Simulation summary

Calculations on Cs4BeSb2 (R-3m) with r2SCAN+rVV10 yield a volume of 49.1 A^3/atom.

Calculations on As5Te7At (Cm) with r2SCAN+rVV10 yield a volume of 30.4 A^3/atom.

Calculations on Rb2LiScBr6 (Fm-3m) with r2SCAN+rVV10 yield a volume of 29.9 A^3/atom.

With r2SCAN+U+rVV10, we obtain for hohmannite (Fe2O(SO4)2·8H2O) a volume of 8.9 A^3/atom. In the lab, it shows a volume of 9.30 Å³/atom (diffraction).

With r2SCAN meta-GGA, we obtain for TaNb6Ru5 (Cmmm) a volume of 16.1 A^3/atom.

With r2SCAN meta-GGA, we obtain for Ta2MnPt9 (P4/mmm) a volume of 15.5 A^3/atom.

With r2SCAN meta-GGA, we obtain for CeIrH6 (R-3m) a volume of 9.1 A^3/atom.

Calculations on MgRhAl5 (P4/mmm) with r2SCAN meta-GGA yield a volume of 16.8 A^3/atom.

Calculations on MnTa3Te8 (R3m) with r2SCAN+rVV10 yield a volume of 27.2 A^3/atom.

With r2SCAN meta-GGA, we obtain for ordered MnFeNiGa0.5Al0.5 (P-4m2) a volume of 12.0 A^3/atom.

With r2SCAN+rVV10, we obtain for SnSb3Te6 (Cm) a volume of 32.5 A^3/atom.

With r2SCAN+rVV10, we obtain for (N2H6)2(N2H5)2(P6O18) (P-1) a volume of 9.3 A^3/atom. Experiment gives it a volume of 9.58 Å³/atom (diffraction).

With r2SCAN+U+rVV10, we obtain for KMnBr5 (P-1) a volume of 30.5 A^3/atom.

With r2SCAN meta-GGA, we obtain for ThRu2P2 (Pnma) a volume of 16.4 A^3/atom.

With r2SCAN meta-GGA, we obtain for La2Mg3Al (R-3m) a volume of 26.4 A^3/atom.

Calculations on AcCoNbO6 (C2) with r2SCAN+U yield a volume of 13.6 A^3/atom.